DFT results

crystal  space group  theory  remark  result  lab value
orthorhombic Zn3Au2Ir  Amm2, no. 38  DFT-r2SCAN  -  computed E_g 0.00 eV  -
ScCoNiAl  F-43m  DFT-r2SCAN  the magnetic order is undecided  total magnetic moment per atom 0.00 μ_B/atom  -
PbBiTe2Br  Pnma  DFT-HSE06  -  computed minimum vertical gap between the valence and conduction bands 1.15 eV  -
orthorhombic Li3Ge  Cmmm, no. 65  DFT-PBE  -  total magnetic moment per atom 0.00 μ_B/atom  -
ThCl4  I41/amd  DFT-PBE  -  volume per atom 28.5 Å³ per atom  volume = 26.88 Å³/atom (diffraction)
V3O5  Cc  r2SCAN+U  -  ρ 4.82 g/cm^3  V3O5 (P2/c): density = 4.73 g/cm³
triclinic NiSe6I2  P-1, no. 2  r2SCAN+rVV10  -  volume per atom 27.7 Å³ per atom  -
monoclinic Lu2OSe2  P2_1/c, no. 14  r2SCAN+rVV10  -  computed E_g 2.51 eV  -
monoclinic NiCo2B3  P2_1/m, no. 11  DFT-PBE  -  volume per atom 7.9 Å³ per atom  -
hexagonal InPt2Y  P6_3/mmc, no. 194  DFT-r2SCAN  -  shear modulus of elasticity 40 GPa; Young's modulus 109 GPa  -
orthorhombic CoF3  C222_1, no. 20  r2SCAN+U  -  maximum altermagnetic spin splitting 0.20 eV; average AM spin splitting 0.044 eV; altermagnetic (AM) stabilisation energy ΔE = min(E_non-AM) − min(E_AM) 31.0 meV per magnetic atom  -
trigonal SnAl4Ni4Si  P3m1, no. 156  DFT-PBE  -  volume per atom 14.3 Å³ per atom  -
orthorhombic Cr2CsNSe2  Pmm2, no. 25  DFT-PBE  -  total magnetic moment per atom 0.00 μ_B/atom  -
tetragonal VBaHO2  P4/mmm, no. 123  DFT-r2SCAN  -  ρ 5.90 g/cm^3; E_compound − E_competing phases -21 meV atom⁻¹; energy of cohesion 5.17 eV per atom  -
monoclinic Li3ScB2O6  P2_1/c, no. 14  DD-r2SCANH  -  minimum direct energy gap less the fundamental gap with the dielectric-dependent hybrid DD-r²SCANH 0.05 eV  -
cubic Au3BaCs  Pm-3m, no. 221  r2SCAN+rVV10  -  ρ 6.38 g/cm^3; E_compound − E_competing phases 492 meV atom⁻¹; energy of cohesion 2.99 eV per atom  -
Na5BiS4  Immm  HSE06 with spin-orbit coupling  -  computed E_g 1.87 eV  -
Li4FeO5  P-1  DFT-r2SCAN  -  largest atom-resolved magnetic moment 2.23 μ_B; spontaneous magnetization 0.00 T; energy gain of the FM state over the most stable alternative spin configuration -29 meV per magnetic atom  -
orthorhombic Ir2BaB2  Fddd, no. 70  DFT-PBE  -  heat of formation -0.51 eV per atom  -
hexagonal RuHfGe  P-62m, no. 189  DFT-r2SCAN  -  total magnetic moment per atom 0.00 μ_B/atom  -
hexagonal Ru6Ca3B5  P-6m2, no. 187  DFT-r2SCAN  -  total magnetic moment per atom 0.00 μ_B/atom  -
tetragonal TaNa3S4  P-42_1c, no. 114  r2SCANh  -  computed minimum vertical gap between the valence and conduction bands 3.19 eV; ρ 3.40 g/cm^3  -
tetragonal Tl2Au4Sm  I4/mmm, no. 139  DFT-r2SCAN  4f moments left out  total magnetic moment per atom 0.00 μ_B/atom  -
monoclinic VAlLiO3  C2, no. 5  DFT-r2SCAN  -  ρ 4.31 g/cm^3; E_compound − E_competing phases 49 meV atom⁻¹; energy of cohesion 5.75 eV per atom  -
Cs2RbCl3  P-3m1  r2SCAN+rVV10  -  volume per atom 32.7 Å³ per atom  -
monoclinic Ba3I5Cl  P2_1/m, no. 11  DFT-PBE  -  volume per atom 72.7 Å³ per atom  -
Ca2MnWO6  R3  r2SCAN+U  -  heat of formation -2.76 eV per atom  -
monoclinic CuPS4  C2/c, no. 15  r2SCAN+rVV10  -  computed E_g 0.96 eV  -
tetragonal GaFeN2  I-42d, no. 122  r2SCAN+rVV10  -  computed minimum vertical gap between the valence and conduction bands 1.80 eV  -
hexagonal AlSrGe  P6_3/mmc, no. 194  DFT-r2SCAN  -  total magnetic moment per atom 0.00 μ_B/atom  -
hexagonal SrO  P6_3/mmc, no. 194  DFT-HSE06  -  computed E_g 4.54 eV  SrO (rocksalt, Fm-3m): band gap = 6.1 eV (powder, O K-edge XES and XAS)
orthorhombic IrRuYB2  F222, no. 22  DFT-PBE  -  ρ 9.21 g/cm^3; E_compound − E_competing phases -34 meV atom⁻¹; energy of cohesion 6.83 eV per atom; Fermi-level density of states 0.25 per eV per atom  -